Task: estimate the strained cells' levels (r2SCAN, without spin-orbit coupling) result for Ga2SbP (I-42d, no. 122).
Answer: deformation potential Ξ of the conduction band 5.4 eV

Task: estimate the r²SCAN result for AgZn2GaS4 (Pmn21, no. 31).
Answer: mean atomic volume 20.6 Å3/atom

Task: estimate the strained cells' levels (r2SCAN, without spin-orbit coupling) result for Zn2TeS (I-42d) (temperature: 300, bands: hse06, carriers: electrons, doping: 19).
Answer: deformation potential Ξ of the conduction band 6.7 eV

Task: estimate the r²SCAN result for Re2AlSi3 (P4mm, no. 99).
Answer: incompressibility 234 GPa

Task: estimate the r²SCAN result for Mg2GeSiN4 (Pmn21, no. 31).
Answer: theoretical VBM–CBM gap 3.07 eV

Q: What does r2SCANh give for wurtzite-stannite Cu2HgSiS4 (remark: without LO-TO splitting)?
A: The highest-frequency Γ mode without LO–TO splitting is 530 cm⁻¹.

Task: estimate the HSE result for Cd2Ge2AsP3 (C2, no. 5).
Answer: theoretical VBM–CBM gap 1.35 eV

Task: estimate the Boltzmann equation in r2SCAN+U result for ScWO4 (Cmmm).
Answer: off-diagonal share of the phonon thermal conductivity at 300 K in an r2SCAN+U BTE calculation 1.63 % and r2SCAN+U average phonon linewidth-to-frequency ratio at 300 K 1.6 %

Task: estimate the r²SCAN result for Zr6CN2 (P42/mnm, no. 136).
Answer: net magnetization 0.00 Bohr magnetons per atom

Q: What does r2SCAN+rVV10 give for Sb2OSe2 (C2/m, no. 12)?
A: The shear modulus of elasticity is 20 GPa and the elastic modulus (E) is 49 GPa.

Task: estimate the HSEsol, of the electrons alone, at long wavelengths result for MgZn4Te5 (P3m1, no. 156).
Answer: birefringence Δn 0.002 and index of refraction (n) 2.615

Task: estimate the HSE result for Ge2Te3 (R-3).
Answer: theoretical VBM–CBM gap 1.87 eV

Task: estimate the r²SCAN result for Al2SnTe (I-42d, no. 122).
Answer: EPC constant λ at a p-type doping level of 0.1 holes/atom (r2SCAN) 0.93, logarithmic average phonon frequency ω_log at 0.1 holes per atom in r2SCAN 8.3 meV, r2SCAN-based critical temperature for superconductivity in anisotropic theory under p-type doping of 0.1 holes per atom 5.5 K and SC transition temperature (r2SCAN, hole-doped, 0.1 h⁺/atom) 5.4 K

Task: estimate the r2SCAN+rVV10 result for (C4H3O2N2F)(C2H3OF3) (P21, no. 4).
Answer: mean atomic volume 9.6 Å3/atom
In the lab, it shows a volume of 10.18 Å³/atom (150 K, diffraction).

Task: estimate the HSE result for Ba2CdS3 (Pnma, no. 62).
Answer: theoretical VBM–CBM gap 3.17 eV

Task: estimate the HSE result for Ca6PbO8 (Fm-3m, no. 225).
Answer: theoretical VBM–CBM gap 3.46 eV